Computed values

Within revTPSS, ordered Si0.5Ge0.5O2 (space group Cmmm) (remark: doubtful: it includes the strain energy of another functional's geometry) is found to have a formation energy of -2.18 eV per atom.

ordered Zr0.75Ti0.25N (space group Pm-3m) was studied in DFT (PBE), where its density of states within about 0.2 eV of the Fermi level equals 0.399 states/eV per atom.

Within GFN1-xTB (tight binding), epsilon-Ti2N (space group P4_2/mnm) ((001) biaxial strain, ε = +1%) is found to have an energy relative to the unstrained cell of 2.506 meV/atom and a mean in-plane stress, positive in tension of 2.641 GPa.

Within AM05, MoW2O9 (space group P-3m1) is found to have a theoretical smallest direct gap of 0.511 eV.

fluorite TiO2 (space group Fm-3m) was studied in MACE-MPA-0 (machine-learned potential), where its volume equals 9.4 Å³ per atom. Experiment gives TiO2 (P42/mnm) a volume of 10.41 Å³/atom (diffraction).

Within DFT (PBE), ordered Ta0.5Nb0.5P (space group Imm2) is found to have a density of states within about 0.2 eV of the Fermi level of 0.180 states/eV per atom and a mean Fermi velocity of 3.634 10⁵ m/s.

BaSrZrTiO6 (space group Pmm2) (+4.5% biaxial strain in the (001) plane) was studied in DFT (r2SCAN), where its volume equals 14.4 Å³ per atom.

Within DFT (PBEsol), Sn4PbS5 (space group I4/mmm) ((001) biaxial strain, ε = +1.5%) is found to have a volume of 24.8 Å³ per atom.

WTa2N3 (space group P-62m) was studied in revPBE, where its lowest optical phonon at the zone centre (negative if imaginary) equals 142.7 cm⁻¹.

Within PBE+D3(BJ), HAlO2 (space group Pmmn) is found to have an energy relative to the Pnma structure of 60.36 meV/atom.

Si2GeSn (space group P3m1) (-3% uniaxial strain along [11-20]) was studied in DFT (LDA), where its mean transverse strain equals 0.691 %.

Within MACE-MPA-0+D3(BJ) (machine-learned potential), GaYN2 (space group P-4m2) is found to have a volume of 14.6 Å³ per atom.

Within DFT (PBE), V2GdNdO6 (space group P4/mmm) is found to have a theoretical band gap of 0.00 eV.

NbTaTiC3 (space group P3m1) ((10-10) biaxial strain, ε = +2.25%) was studied in MACE-MPA-0 (machine-learned potential), where its energy relative to the unstrained cell equals 20.77 meV/atom and its mean in-plane stress, positive in tension equals 13.09 GPa.

Within DFT (PBE), AgW4 (space group Fmmm) (+2.4% biaxial strain parallel to (001), zero out-of-plane strain) is found to have a mean distance to the nearest neighbour of 2.752 Å, a shortest distance from Ag to its first shell of neighbours of 2.810 Å and a longest distance from Ag to its first shell of neighbours of 3.354 Å.

PbMgSSe (space group R3m) was studied in PET-OMAD-S (machine-learned potential), where its bulk modulus equals 59 GPa.

Within PBEsol+D3, ordered In0.5Al0.5P (space group P-4m2) (+2% biaxial strain parallel to (001), zero out-of-plane strain) is found to have a theoretical band gap of 1.28 eV. When In0.5Al0.5P (zincblende random alloy, F-43m) is measured, the smallest direct gap is 2.6 eV (film, low-temperature optical absorption).

OsNbO4 (space group Cmmm) (under uniaxial strain of -1% in the [100] direction) was studied in DFT (PBEsol), where its density of states within about 0.2 eV of the Fermi level equals 0.576 states/eV per atom.

SnGe (space group P63mc) was studied in DFT (LDA), where its density of states within about 0.2 eV of the Fermi level equals 0.044 states/eV per atom and its energy relative to the P3m1 structure equals -35.38 meV/atom.

ZnLiP (space group F-43m) (uniaxial ε_[110] = +2.25%, ε⊥ = 0) was studied in HSE06@PBE, where its theoretical smallest direct gap equals 2.432 eV.

Within rSCAN, Al3Cu3Ni (space group Cm) (remark: doubtful: it includes the strain energy of another functional's geometry) is found to have a formation energy of -0.31 eV per atom.

Within MACE-MPA-0 (machine-learned potential), Ga3Mg (space group Pm-3m) is found to have a volume of 18.7 Å³ per atom.

Within PBEsol+D3, InBiSe2Te (space group R3m) is found to have a lowest optical phonon at the zone centre (negative if imaginary) of 55.37 cm⁻¹.

SiSe2 (space group C2) was studied in DFT (PBEsol), where its mean electron effective mass equals 0.48 electron masses.

Within WC, AlNi3 (space group Fm-3m) is found to have a volume of 11.1 Å³ per atom.

delta-MoN (space group P6_3mc) (under uniaxial strain of +1% in the [0001] direction) was studied in WC, where its density of states within about 0.4 eV of the Fermi level equals 0.420 states/eV per atom.

SnInAu3Ni3 (space group Pmm2) was studied in DFT (LDA), where its net magnetic moment equals 0.06 μB per atom.

HfS2 (space group P6_3/mmc) was studied in PBEsol0, where its theoretical band gap equals 1.36 eV. When HfS2 (phase not stated) is measured, the band gap is 2.0 eV (bulk).

Within PET-OMat-S (machine-learned potential), ordered Hf0.75Ti0.25N (space group P2_1/m) (+2.4% biaxial strain parallel to (100), zero out-of-plane strain) is found to have an energy relative to the unstrained cell of 22.64 meV/atom and a mean in-plane stress, positive in tension of 12.67 GPa.

Within PBEsol+D3, CdCaCl4 (space group C2/m) (remark: without LO-TO splitting) is found to have a highest zone-center phonon frequency of 272 cm⁻¹.

LuFe6Ge3Si3 (space group P-6m2) (+2.4% uniaxial strain along [0001]) was studied in DFT (PBE), where its net magnetic moment equals 0.61 μB per atom.

Within HSE06@PBE, AlBNP (space group P-6m2) (at 2 GPa) is found to have a theoretical band gap of 1.21 eV.